First-principles data

LiAuGa₂ (Fm-3m, #225) by DFT-LDA → volume 15.1 Å³ per atom
L10 NiFe by MEAM (force field) → lowest optical phonon at the zone centre (negative if imaginary) 158.0 cm⁻¹
t-ZrO₂, (001) in-plane biaxial strain of +2.4% by GGA-PBE → lattice constant a 3.710 Å, lattice constant c 5.235 Å, density 5.680 g/cm³, mean distance to the nearest neighbour 2.102 Å, shortest distance from Zr to its first shell of neighbours 2.102 Å, longest distance from Zr to its first shell of neighbours 2.102 Å [measured: unstrained ZrO2 (P42/nmc): a = 3.599, c = 5.159 Å (powder X-ray diffraction); unstrained ZrO2 (tetragonal, P42/nmc): density = 6.1 g/cm³]
ordered Ta₀.₈Nb₀.₂C (R-3m, #166) by SevenNet-0 (machine-learned potential) → formation energy -0.62 eV per atom
MgMn₂Se₄ (Fd-3m, #227), cell parameters taken from MgMn₂S₄ by DFT-LDA → theoretical band gap 0.00 eV
Hf5MnSn3 (P63/mcm) by GGA-PBE → net magnetic moment 0.01 μB per atom
In₂GaBAs₄ (I-4, #82), (100) in-plane biaxial strain of -1% by HSE06@PBE → theoretical band gap 1.14 eV
HfMoN (P3m1) by SevenNet-l3i5 (machine-learned potential) → volume 13.5 Å³ per atom
Ga₇P₆As (R3m, #160) by GGA-PBEsol → formation energy -0.39 eV per atom
TiMoN (P3m1, #156) by GGA-PBEsol → formation energy -1.00 eV per atom
Ge2SiC (Pmm2), at 3 GPa by GFN1-xTB (tight binding) → volume 17.2 Å³ per atom
Sn4SSeTe2 (Pm), -0.8% biaxial strain in the (001) plane by DFT-LDA → volume 26.9 Å³ per atom
monoclinic Li₂MnO₃, ε_biax = +3% in the (001) plane, all other strains zero by DFT-LDA → mean distance to the nearest neighbour 1.936 Å, shortest distance from O to its first shell of neighbours 1.889 Å, longest distance from O to its first shell of neighbours 2.172 Å
CrPdOSe (Pm, #6) by GGA-PBEsol → density of states within about 0.4 eV of the Fermi level 0.600 states/eV per atom, largest spin moment on one atom 2.351 μB
MnFePtNi (P4mm, #99) by DFT-LDA → net magnetic moment 1.80 μB per atom
TaNbS₅ (Amm2, #38), pressurized to 6 GPa by GGA-PBE → lattice constant a 4.693 Å, lattice constant b 4.818 Å, lattice constant c 14.22 Å, density 4.484 g/cm³, mean distance to the nearest neighbour 2.350 Å, shortest distance from S to its first shell of neighbours 2.307 Å
LaYAl2O6 (P4/mmm), at 7.5 GPa by GGA-PBE → lattice constant a 3.726 Å, lattice constant c 7.448 Å, density 6.066 g/cm³, mean distance to the nearest neighbour 2.006 Å, shortest distance from La to its first shell of neighbours 2.635 Å, longest distance from La to its first shell of neighbours 2.674 Å
CoPtPdAg (Pmmm) by GGA-PBEsol (remark: doubtful: it includes the strain energy of another functional's geometry) → formation energy 0.17 eV per atom
Au₃Cu (Pm-3m, #221), (001) in-plane biaxial strain of +1% by GGA-PBE → mean Fermi velocity 9.062 10⁵ m/s, energy relative to the unstrained cell 1.208 meV/atom, mean in-plane stress, positive in tension 1.053 GPa
MgScGaO4 (R3m), +4.5% uniaxial strain along [0001] by TPSS → mean electron effective mass 0.39 electron masses
4H-SiC, input structure in space group P63mc by PET-OMat-S (machine-learned potential) → volume 10.5 Å³ per atom [measured: SiC (24-layer polytype, R3m): volume = 10.37 Å³/atom (diffraction)]
W₆CdSiSe₆ (P-6, #174) by WC → theoretical band gap 0.00 eV
LiAg₂CrF₆ (P2₁/c, #14) by r²SCAN → largest spin moment on one atom 2.870 μB
A15 Nb₃Ge (Pm-3n, #223) by optB88-vdW → density of states within about 0.2 eV of the Fermi level 1.452 states/eV per atom